Calculated properties

a (010)-oriented CaSb₂ surface (space group P2₁/m, No. 11) (4.3 Å thick film) was studied in PBE, where its electron work function equals 4.09 eV.

Within MS2, SnGe (space group Fmmm) is found to have an electronic density of states near the Fermi level (within about 0.4 eV) of 0.369 states/eV per atom.

Within PBE+rVV10L, a neutral Al vacancy (site 1 of 3) in InAl3O6 (space group R3) (40-atom cell) is found to have a cell spin magnetic moment of 3 μB and a largest local spin magnetic moment μ_spin of 0.336 μB.

Neutral Hᵢ in CaGa₂P₂ (space group P6₃/mmc, No. 194) (calculated in a cell of 30 atoms) was studied in HSE06+D3(BJ), where its calculated widest DOS gap near the Fermi level EF equals 0.673 eV, its calculated ε(lowest unoccupied) − ε(highest occupied) equals 0.000 eV and its largest local spin magnetic moment μ_spin equals 0.072 μB.

LaY₃O₆ (space group P3m1, No. 156) was studied in HSE06, where its calculated widest DOS gap near the Fermi level EF equals 5.570 eV and its calculated ε(lowest unoccupied) − ε(highest occupied) equals 5.570 eV.

a (001)-oriented CrMnAlSb surface (space group P2₁, No. 4) (5.0 Å thick film) was studied in PBE, where its magnetic moment equals 1.66 μB/atom.

Within PBE, a (100)-oriented ZrO₂ surface (space group P4₂/nmc, No. 137) (3.6 Å thick film) is found to have an E_vac − E_CBM of 2.66 eV. Experimentally, ZrO2 (phase not stated) has an electron affinity of 2.5 eV.

Within vdW-DF-cx, neutral Oᵢ in CoZnO₂ (space group P4̄m2, No. 115) (calculated in a cell of 32 atoms) is found to have an electronic density of states near the Fermi level (within about 0.4 eV) of 0.500 states/eV per atom, a cell spin magnetic moment of 0.000 μB and a largest local spin magnetic moment μ_spin of 2.258 μB.

Within PET-OMat-S (machine-learned potential), neutral V_N (site 2 of 3) in HfZr₅N₆ (space group P6̄m2, No. 187) (36-atom cell, chemical potentials of the pure elements) is found to have an E_form of 3.35 eV.

Within HSE06, a 2D sheet of Cu₂WP₂Cl₂ (remark: doubtful) is found to have an E_vac − E_CBM of 3.47 eV.

a (111)-oriented Au surface (space group Fm3̄m, No. 225) (7.1 Å thick film) was studied in EAM (force field), where its surface energy σ equals 1.17 J m-2. Measurements on Au (Fm-3m) find a mean surface energy of 1.4 J/m² (solid-vapor).

Neutral V_S (site 2 of 3) in Mo₂S₃Te (space group P3m1, No. 156) (calculated in a cell of 24 atoms) was studied in LDA, where its cell spin magnetic moment equals 0.001 μB and its largest local spin magnetic moment μ_spin equals 0.000 μB.

Within optB88-vdW, a sheet of ScAsSe2Te (space group R3m) (3 layers) (remark: doubtful) is found to have an electron work function of 6.66 eV.

Within PBE, Ni2GeSi (space group Pmn21) is found to have a volume of 13.0 Å³/atom.

Within PBE+D3(BJ), a neutral N vacancy (site 3 of 8) in GeSi2N4 (space group Pm) (28-atom cell) (remark: doubtful) is found to have a cell spin magnetic moment of 0.498 μB and a largest local spin magnetic moment μ_spin of 0.092 μB.

The (110) surface of GeSiO4 (space group C2221) (10.2 Å film) was studied in HSE06 (remark: doubtful: a label or description may not fit the structure that was computed), where its calculated minimum direct band gap equals 5.780 eV.

Within PBE, a (100)-oriented Pb₃Sn₂SeTe₄ surface (space group I4mm, No. 107) (6.7 Å thick film) is found to have an E_vac − E_CBM of 4.14 eV.

HfZrN2 (space group P4/mmm) was studied in PBEsol, where its single-crystal elastic constant C13 equals 114.8 GPa, its single-crystal elastic constant C33 equals 621.0 GPa, its single-crystal elastic constant C44 equals 122.6 GPa, its ν_VRH equals 0.253, its polycrystalline longitudinal elastic wave velocity vl equals 6.852 km/s and its shear sound speed (polycrystalline) equals 3.939 km/s.

A neutral O interstitial in tetragonal BiOBr (space group P4/nmm) (24-atom cell) was studied in rSCAN, where its calculated widest DOS gap near the Fermi level EF equals 2.449 eV and its calculated ε(lowest unoccupied) − ε(highest occupied) equals 2.449 eV. In experiments on undoped BiOBr (P4/nmm), the band gap is 2.92 eV (experimental value quoted from Springer Materials).

Within RPBE, the (11-20) surface of FeNiAs4 (space group R-3m) (6.1 Å film) (remark: doubtful) is found to have an electron work function of 4.71 eV.

a (112̄0)-oriented Si₂GeSn surface (space group R3m, No. 160) (d_slab = 6.2 Å, hydrogen termination) was studied in MS2, where its E_vac − E_CBM equals 3.15 eV.

a (001)-oriented Li₄NH surface (space group I4₁/a, No. 88) (12.3 Å thick film) was studied in r²SCAN, where its surface energy σ equals 0.90 J m-2.

Within PBE, Ba₂LaNbO₆ (space group C2/m, No. 12) is found to have a cell parameter a of 10.60 Å, a unit-cell edge length b of 6.136 Å, a cell length c of 6.203 Å, a crystallographic density Dx of 6.062 g/cm³, a mean NN distance of 2.197 Å and a β (conventional cell) of 125.1 degrees.

Within PBEsol, MnFe3Ni12 (space group P4/mmm) is found to have a cell parameter a of 3.495 Å and a cell length c of 13.97 Å.